{"compound": "EuTe", "space_group": "Fm-3m, no. 225", "expt.": "volume = 35.68 Å³/atom (diffraction)", "method": "r²SCAN+rVV10", "volume [Å³ per atom]": 34.1}
{"compound": "Cd2AsI", "space_group": "R3m", "method": "DFT (LDA)", "volume [Å³ per atom]": 31.0}
{"compound": "Ge3C", "space_group": "P-4m2, no. 115", "system": "uniaxially strained by -2% along [100]", "method": "GFN1-xTB (tight binding)", "volume [Å³ per atom]": 18.1}
{"compound": "Ta2Nb2MoC5", "space_group": "R-3m, no. 166", "system": "+3% equibiaxial strain in (0001)", "method": "PET-MAD-S 1.6 (machine-learned potential)", "volume [Å³ per atom]": 11.4}
{"compound": "Zn2Ga2Se5", "space_group": "P-3m1", "method": "DFT (LDA)", "volume [Å³ per atom]": 19.3}
{"compound": "WTiO4", "space_group": "Cmmm", "system": "+3% uniaxial strain along [100]", "method": "PET-OMAD-S (machine-learned potential)", "volume [Å³ per atom]": 10.9}
{"compound": "β-CuPd", "system": "-1% equibiaxial strain in (001)", "expt.": "unstrained CuPd (Pm-3m): volume = 13.34 Å³/atom (diffraction)", "method": "DFT-PBEsol", "volume [Å³ per atom]": 13.0}
{"compound": "Ti2W2RuCu3", "space_group": "I4mm, no. 107", "method": "MACE-MPA-0 (machine-learned potential)", "volume [Å³ per atom]": 14.4}
{"compound": "AlN", "space_group": "Fm-3m, no. 225", "expt.": "AlN (P63mc): volume = 10.43 Å³/atom (diffraction)", "method": "LAK", "volume [Å³ per atom]": 8.2}
{"compound": "LiScSe2", "space_group": "Imma, no. 74", "method": "DFT (LDA)", "volume [Å³ per atom]": 19.1}
{"compound": "ordered Si0.5Ge0.5", "space_group": "Pmm2, no. 25", "system": "+3% equibiaxial strain in (001)", "method": "rev-vdW-DF2", "volume [Å³ per atom]": 22.7}
{"compound": "Sn3N4", "space_group": "I-43d, no. 220", "method": "DFT-PBE", "volume [Å³ per atom]": 15.3}
{"compound": "luzonite Ga0.75Al0.25As", "system": "external pressure of 2 GPa", "method": "DFT-PBE", "volume [Å³ per atom]": 23.2}
{"compound": "GeSi5N8", "space_group": "R-3m", "system": "+1.6% biaxial strain in the (0001) plane", "method": "SevenNet-0+D3(BJ) (machine-learned potential)", "volume [Å³ per atom]": 8.8}
{"compound": "FeNi2Ge", "space_group": "P4/mmm, no. 123", "system": "+1% equibiaxial strain in (001)", "method": "DFT-PBE", "remark": "not the ground state", "volume [Å³ per atom]": 11.8}
{"compound": "ordered Hf0.4Ti0.6N", "space_group": "Immm, no. 71", "system": "-0.8% equibiaxial strain in (001)", "method": "DFT (r2SCAN)", "volume [Å³ per atom]": 10.3}